Calculated properties

Compound, Space group, Case, Functional, Remark, Theoretical energy band gap [eV], measured
WTeO6, Imma, -, r2SCAN, -, 2.85, -
TiVO3, R3c, -, r²SCAN+U, -, 0.78, -
As2Te3 (arsenic telluride), I213, -, r2SCAN, -, 1.47, "As2Te3 (amorphous): optical gap 0.83 eV (300 K, liquid quenched)"
In2S3 (indium sulfide), P-31m, -, r²SCAN+rVV10, -, 1.14, "In2S3 (beta, tetragonal, I41/amd): band gap 2.0 eV (single crystal, optical absorption)"
LiScTe2, P-3m1, start: r²SCAN, GW (G0W0 from r²SCAN), -, 1.63, -
LiN2ScZn, P3m1, -, HSE06, -, 3.10, -
CaH6Pt, P63mc, -, HSE06, -, 5.02, -
AuCsPb2Rb2Sn2, Pmmn, -, G0W0 with spin-orbit coupling, -, 1.15, -
Bi2Te3 (bismuth telluride), C2/m, -, r²SCAN+rVV10, without spin-orbit coupling, 0.34, Bi2Te3 (R-3m): band gap 0.15 eV (300 K)
Cu2GeO6Zr, P-1, -, r2SCAN, -, 0.24, -
MnFe3B2, Fmm2, -, r2SCAN, -, 0.00, -
Cr5Si3, I4/mcm, -, r2SCAN, -, 0.00, "band gap 0 eV (metallic, no gap)"
I4Rb3Tl, R-3m, -, r²SCAN+rVV10, -, 3.49, -
Mn2SiTe4, I-4, -, HSE06, -, 1.52, -
AsK8O24ReSr2W4, P1, nonmagnetic calculation, HSE06, -, 3.92, -
O6SiTeTl2, P-31c, -, HSE06, -, 2.90, -
Bi2O3, R-3m, -, HSE06, -, 1.29, Bi2O3 (α): band gap 2.85 eV (indirect)
CuRuO3, R-3m, -, r²SCAN+U, -, 0.00, -
CaMg4Te5, P63/mmc, -, HSE06, -, 2.00, -
LiAl(SO3)2·10H2O, P1, -, HSE06, -, 6.29, -
Co2N3Ti4, P4/mmm, -, PBEsol, -, 0.00, -
GeS4Ta, P3m1, -, r²SCAN+rVV10, -, 0.00, -
BaCrSb, P4/nmm, -, r²SCAN+rVV10, -, 0.00, -
SiSe2, I-42d, -, HSE06, -, 3.29, SiSe2 (phase not stated): band gap 2.4 eV